Computed values

MoOCl$_{2}$ (C2/m, no. 12); HSEsol; length of lattice vector a 13.851 Å; b-axis lattice constant 3.734 Å; unit-cell parameter c 6.468 Å; interaxial angle β 104.97 deg [expt.: a = 12.721, b = 3.755, c = 6.524 Å (monoclinic NbOCl2-type layered, on the paper's own axes)]
Fe2P-type Pt$_{2}$Ge; AM05; length of lattice vector a 6.744 Å; unit-cell parameter c 3.452 Å [expt.: a = 6.68, c = 3.53 Å (Fe2P type)]
NaFeO2 (Pna21); GGA-PBEsol; length of lattice vector a 5.643 Å; b-axis lattice constant 6.991 Å; unit-cell parameter c 5.384 Å [expt.: a = 5.672, b = 7.136, c = 5.377 Å (diffraction, on the paper's own axes)]
B2 YAu (Pm$\bar{3}$m, no. 221); GGA-PBE; length of lattice vector a 3.606 Å [expt.: a = 3.559 Å (diffraction)]
B2 LuIr (Pm$\bar{3}$m, no. 221); PBE0; length of lattice vector a 3.343 Å [expt.: a = 3.33 Å (CsCl type)]
Fe$_{2}$VSn (Fm$\bar{3}$m, no. 225); GGA-PBE; length of lattice vector a 6.017 Å [expt.: a = 5.959 Å (diffraction)]
GdRu2 (P63/mmc); GGA-PBEsol; length of lattice vector a 5.203 Å; unit-cell parameter c 8.876 Å [expt.: a = 5.276, c = 8.904 Å (MgZn2 type (C14))]
CaZn$_{2}$N$_{2}$ (P$\bar{3}$m1, no. 164); r²SCANh; length of lattice vector a 3.438 Å; unit-cell parameter c 5.966 Å [expt.: a = 3.464, c = 6.01 Å (powder X-ray diffraction)]
hexagonal NbB$_{2}$; MS2; length of lattice vector a 3.074 Å; unit-cell parameter c 3.362 Å [expt.: a = 3.086, c = 3.306 Å (AlB2 type, X-ray diffraction)]
ottemannite Sn2S3 (Pnma); SCAN; length of lattice vector a 9.108 Å; b-axis lattice constant 3.758 Å; unit-cell parameter c 14.303 Å [expt.: a = 8.864, b = 3.747, c = 14.02 Å (diffraction, on the paper's own axes)]
W$_{5}$B$_{21}$ (P6$_{3}$/m, no. 176); r²SCAN; length of lattice vector a 8.967 Å; unit-cell parameter c 6.345 Å
monoclinic CePO$_{4}$; GGA-PBE; length of lattice vector a 6.508 Å; b-axis lattice constant 7.106 Å; unit-cell parameter c 8.266 Å; interaxial angle β 125.77 deg [expt.: b = 7.016 Å (diffraction, on the paper's own axes)]
uraninite (UO$_{2}$); HSE; length of lattice vector a 5.458 Å [expt.: a = 5.468 Å (powder, X-ray diffraction)]
skutterudite CoAs$_{3}$; OFR2; length of lattice vector a 8.165 Å [expt.: a = 8.204 Å]
TlAsSe2 (P21/c); MS2; length of lattice vector a 6.298 Å; b-axis lattice constant 23.835 Å; unit-cell parameter c 12.503 Å; interaxial angle β 108.50 deg
Ba$_{3}$Bi$_{2}$TeO$_{9}$ (P$\bar{3}$c1, no. 165); BEEF-vdW; length of lattice vector a 6.288 Å; unit-cell parameter c 15.050 Å [expt.: a = 6.183, c = 14.864 Å (diffraction)]
antifluorite K$_{2}$S; rev-vdW-DF2; length of lattice vector a 7.370 Å [expt.: a = 7.406 Å (anti-fluorite, 298 K)]
Mo5Ge3 (P63/mcm); OFR2; length of lattice vector a 7.384 Å; unit-cell parameter c 5.092 Å
CeB$_{4}$ (P4/mbm, no. 127); LDA; length of lattice vector a 7.079 Å; unit-cell parameter c 4.016 Å [expt.: a = 7.208, c = 4.092 Å (UB4 type)]
TaNi$_{3}$ (P2$_{1}$/m, no. 11); r²SCANh; length of lattice vector a 4.487 Å; b-axis lattice constant 5.053 Å; unit-cell parameter c 8.538 Å; interaxial angle β 101.02 deg [expt.: a = 4.532, b = 5.125, c = 8.632 Å (quoted cell, on the paper's own axes)]
Sc3CrO6 (R-3); BEEF-vdW; length of lattice vector a 8.856 Å; unit-cell parameter c 10.319 Å [expt.: a = 8.82, c = 10.22 Å]
LaIn$_{3}$ (Pm$\bar{3}$m, no. 221); r²SCAN+D4; length of lattice vector a 4.748 Å [expt.: a = 4.739 Å]
Ca$_{2}$Mg$_{5}$Si$_{8}$O$_{22}$(OH)$_{2}$ (C2/m, no. 12); BLYP; length of lattice vector a 10.095 Å; b-axis lattice constant 18.354 Å; unit-cell parameter c 5.383 Å; interaxial angle β 103.97 deg
chalcopyrite CdGeP2 (I-42d); B3LYP; length of lattice vector a 5.845 Å; unit-cell parameter c 11.011 Å [expt.: a = 5.741, c = 10.775 Å (chalcopyrite, 298 K)]
tetragonal scheelite BiVO$_{4}$ (I4$_{1}$/a, no. 88); PBE0; length of lattice vector a 5.108 Å; unit-cell parameter c 11.635 Å [expt.: a = 5.147, c = 11.722 Å (tetragonal scheelite type)]
Ni$_{3}$B (Pnma, no. 62); vdW-DF3-opt2; length of lattice vector a 5.149 Å; b-axis lattice constant 6.599 Å; unit-cell parameter c 4.374 Å [expt.: a = 5.222, b = 6.617, c = 4.392 Å (293 K, diffraction, on the paper's own axes)]
zinc-blende CdTe (F-43m); r²SCAN; length of lattice vector a 6.561 Å [expt.: a = 6.48 Å (β, cubic)]
beta-KBiSe$_{2}$; r²SCAN-L; length of lattice vector a 4.283 Å; unit-cell parameter c 22.945 Å [expt.: a = 4.264, c = 23.029 Å (298 K, synchrotron powder diffraction)]
MnPSe$_{3}$ (R$\bar{3}$, no. 148); GGA-PBE; length of lattice vector a 6.392 Å; unit-cell parameter c 22.970 Å [expt.: a = 6.38 Å]
gamma-TiAl (P4/mmm); OFR2; length of lattice vector a 2.801 Å; unit-cell parameter c 4.045 Å [expt.: TiAl (tetragonal P4/mmm): a = 2.831, c = 4.067 Å (phase in multiphase Ta-doped Ti-Al alloy, XRD Rietveld refinement)]
pyrochlore La2Hf2O7 (Fd-3m); SCAN; length of lattice vector a 10.739 Å [expt.: a = 10.77 Å (pyrochlore)]
TbB2 (P6/mmm); HSE; length of lattice vector a 3.297 Å; unit-cell parameter c 3.885 Å [expt.: a = 3.28, c = 3.86 Å (hexagonal)]